Formula & Space group & Case & Functional & Result & measured \\
\hline
beta-LiAl & - & external pressure of 7.5 GPa & r²SCAN & density of states within about 0.2 eV of the Fermi level 0.120 states/eV per atom; melting point 1354 K & LiAl (Fd-3m) at ambient pressure: melting point = 973 K \\
cubic perovskite SrCoO$_3$ & - & - & GGA-PBEsol & density of states within about 0.2 eV of the Fermi level 0.634 states/eV per atom; spin polarisation near the Fermi level -74.09 %; largest spin moment on one atom 1.837 μB & ordered moment = 2.5 μB (cubic perovskite, single crystal, for Co, high-pressure synthesis) \\
Ni$_3$P & P6$_3$/mmc & - & revPBE & density of states within about 0.2 eV of the Fermi level 0.825 states/eV per atom & - \\
ZrTiSi2 & P21/m & +1.6% biaxial strain in the (001) plane & r²SCAN & density of states within about 0.2 eV of the Fermi level 0.269 states/eV per atom & - \\